Crystal & Space group & Case & Functional & Result & lab value \\
\hline
monoclinic AsIn$_3$P$_2$ & Cm, monoclinic & - & DFT (PBE) & unit-cell edge length a 7.387 Å; b lattice parameter 12.80 Å; lattice parameter c 4.269 Å & - \\
karrooite (magnesium dititanate) & - & - & DFT (PBE) & unit-cell edge length a 3.753 Å; b lattice parameter 9.815 Å; lattice parameter c 10.12 Å; mass per unit volume 3.562 g/cc; mean nearest-neighbour (NN) spacing 1.899 Å; smallest interatomic separation 1.811 Å & a = 3.745, b = 9.749, c = 9.991 Å (powder XRD, on the paper's own axes), density 3.58 g/cm³ \\
triclinic Ge$_5$Si$_6$Sn & P1, triclinic & As substitutional on Ge (AsGe) (next to 3 Ge and 1 Si), 1/10 substitution & DFT (PBE) & unit-cell edge length a 4.010 Å; b lattice parameter 7.011 Å; lattice parameter c 10.59 Å; average bond length at the dopant site (4 nearest neighbors) 2.532 Å; per-atom volume change ΔV/V$_0$ 0.599 % & - \\
orthorhombic Pd$_3$Ti$_2$ & Cmcm, orthorhombic & Ag substitutional on Pd (AgPd) (next to 4 Pd and 8 Ti), 16.7% Ag substitution & DFT (r2SCAN) & unit-cell edge length a 14.42 Å; b lattice parameter 4.698 Å; lattice parameter c 4.649 Å; average bond length at the dopant site (12 nearest neighbors) 2.871 Å; per-atom volume change ΔV/V$_0$ 1.903 % & - \\
monoclinic ordered W$_{0.5}$Mo$_{0.5}$Si$_2$ & P2$_1$/m, monoclinic & Bi substitutional on Si (BiSi) (next to 3 Mo, 5 Si and 2 W), 12.5% Bi substitution & DFT (r2SCAN) & unit-cell edge length a 4.655 Å; b lattice parameter 4.615 Å; lattice parameter c 8.189 Å; average bond length at the dopant site (10 nearest neighbors) 2.813 Å; per-atom volume change ΔV/V$_0$ 9.345 % & - \\
orthorhombic ordered Mg$_{0.5}$Zn$_{0.5}$S$_{0.5}$Se$_{0.5}$ & Pmm2, orthorhombic & - & DFT (PBE) & unit-cell edge length a 4.021 Å; b lattice parameter 4.057 Å; lattice parameter c 5.730 Å & - \\
thortveitite-type scandium disilicate & - & - & DFT (PBE) & unit-cell edge length a 6.553 Å; b lattice parameter 8.578 Å; lattice parameter c 4.734 Å; mass per unit volume 3.304 g/cc; mean nearest-neighbour (NN) spacing 1.723 Å; β angle of the conventional unit cell 102.9 ° & a = 6.505, b = 8.501, c = 4.68 Å (295 K, powder X-ray diffraction, on the paper's own axes), density 3.3 g/cm³ (thortveitite) \\
trigonal Br$_6$MgSn$_2$ & P$\bar{3}$1m, trigonal & - & DFT (PBEsol) & unit-cell edge length a 7.115 Å; lattice parameter c 6.295 Å; mass per unit volume 4.459 g/cc; mean nearest-neighbour (NN) spacing 2.754 Å; mean bond length at the Sn site for 6-fold coordination 2.960 Å & - \\
A15 Mo$_3$Os & Pm$\bar{3}$n, cubic & - & DFT (PBEsol) & unit-cell edge length a 4.943 Å & a = 4.97 Å (A15) \\
HfNbCN & R3m & - & DFT (PBE) & unit-cell edge length a 3.195 Å; lattice parameter c 15.76 Å; mass per unit volume 10.64 g/cc; mean nearest-neighbour (NN) spacing 2.249 Å; smallest interatomic separation 2.225 Å & - \\
TiP-type zirconium monoarsenide & - & - & DFT (PBE) & unit-cell edge length a 3.833 Å; lattice parameter c 12.96 Å & a = 3.804, c = 12.867 Å (α, TiAs type, 298 K) \\
tetragonal nonacobalt octasulfide (Co$_9$S$_8$) & I4/mmm, tetragonal & P substitutional on S (PS) (4-fold site), 1/16 substitution & DFT (PBE) & unit-cell edge length a 6.922 Å; lattice parameter c 9.789 Å; average bond length at the dopant site (4 nearest neighbors) 2.115 Å; per-atom volume change ΔV/V$_0$ 0.046 % & - \\
cubic ordered Cd$_{0.5}$Zn$_{0.5}$Ga$_2$O$_4$ & F$\bar{4}$3m, cubic & Pb substitutional on Ga (PbGa), 1/8 substitution & DFT (PBEsol) & unit-cell edge length a 8.635 Å; average bond length at the dopant site (6 nearest neighbors) 2.270 Å; per-atom volume change ΔV/V$_0$ 4.677 % & - \\
orthorhombic antimony sulfobromide (SbSBr) & Pnma, orthorhombic & Pb substitutional on Sb (PbSb), 12.5% Pb substitution & PBE+D3(BJ) & unit-cell edge length a 8.264 Å; b lattice parameter 3.935 Å; lattice parameter c 9.679 Å; average bond length at the dopant site (5 nearest neighbors) 2.941 Å; per-atom volume change ΔV/V$_0$ 0.663 % & - \\
WC-type tantalum mononitride & - & - & DFT (PBEsol) & unit-cell edge length a 2.926 Å; lattice parameter c 2.873 Å; mass per unit volume 15.20 g/cc; mean nearest-neighbour (NN) spacing 2.218 Å; mean bond length at the Ta site for 6-fold coordination 2.218 Å & a = 2.936, c = 2.886 Å (WC type); TaN (hexagonal, P-62m): density 14.1 g/cm³ (directly measured, not X-ray density) \\
BaNCSCl & P21/m & - & DFT (PBEsol) & unit-cell edge length a 5.808 Å; b lattice parameter 4.569 Å; lattice parameter c 8.576 Å & a = 5.886, b = 4.658, c = 8.644 Å (single crystal, single-crystal X-ray diffraction, on the paper's own axes) \\
rhombohedral ordered Ge$_{0.5}$Sn$_{0.5}$C & R3m, rhombohedral & - & DFT (PBE) & unit-cell edge length a 3.424 Å; lattice parameter c 17.54 Å; mass per unit volume 6.025 g/cc; mean nearest-neighbour (NN) spacing 1.842 Å; smallest interatomic separation 1.548 Å & - \\
monoclinic S$_6$Se$_2$Sn$_3$Ti & Cm, monoclinic & As substitutional on S (AsS) (site 4 of 4), 1/12 substitution & DFT (PBEsol) & unit-cell edge length a 12.51 Å; b lattice parameter 7.493 Å; lattice parameter c 7.224 Å; average bond length at the dopant site (3 nearest neighbors) 2.735 Å; per-atom volume change ΔV/V$_0$ -0.042 % & - \\
orthorhombic AsGaSc$_2$Ta$_2$ & F222, orthorhombic & - & DFT (PBE) & unit-cell edge length a 5.282 Å; b lattice parameter 8.913 Å; lattice parameter c 9.314 Å & - \\
Hg4Zn2Se3Te3 & Pm & - & DFT (PBEsol) & unit-cell edge length a 7.550 Å; b lattice parameter 4.357 Å; lattice parameter c 10.72 Å; mass per unit volume 7.313 g/cc; mean nearest-neighbour (NN) spacing 2.605 Å; β angle of the conventional unit cell 90.35 ° & - \\
monoclinic Pt$_3$SSe$_7$Ti & Pm, monoclinic & Br substitutional on Se (BrSe) (site 6 of 7), 7.14% Br substitution & r²SCAN+D3(BJ) & unit-cell edge length a 6.245 Å; b lattice parameter 3.655 Å; lattice parameter c 11.28 Å; average bond length at the dopant site (3 nearest neighbors) 2.655 Å; per-atom volume change ΔV/V$_0$ 0.303 % & - \\
tetragonal ordered CsCl$_{0.5}$I$_{0.5}$ & P4/mmm, tetragonal & - & DFT (PBEsol) & unit-cell edge length a 5.190 Å; lattice parameter c 7.345 Å; mass per unit volume 3.594 g/cc; mean nearest-neighbour (NN) spacing 3.670 Å; mean bond length at the Cs site for 6-fold coordination 3.671 Å & - \\
trigonal MoS$_2$Se$_2$V & P3m1, trigonal & P substitutional on S (P$_\text{S}$) (next to 3 Mo), 1/8 substitution & PBE+D3(BJ) & unit-cell edge length a 3.226 Å; lattice parameter c 11.95 Å; average bond length at the dopant site (3 nearest neighbors) 2.408 Å; per-atom volume change ΔV/V$_0$ -0.806 % & - \\
GdPd2P2 & I4/mmm & Ni substituting for Pd, 1 in 10 & DFT (PBE) & unit-cell edge length a 4.104 Å; lattice parameter c 9.884 Å; average bond length at the dopant site (4 nearest neighbors) 2.334 Å; per-atom volume change ΔV/V$_0$ -1.424 % & - \\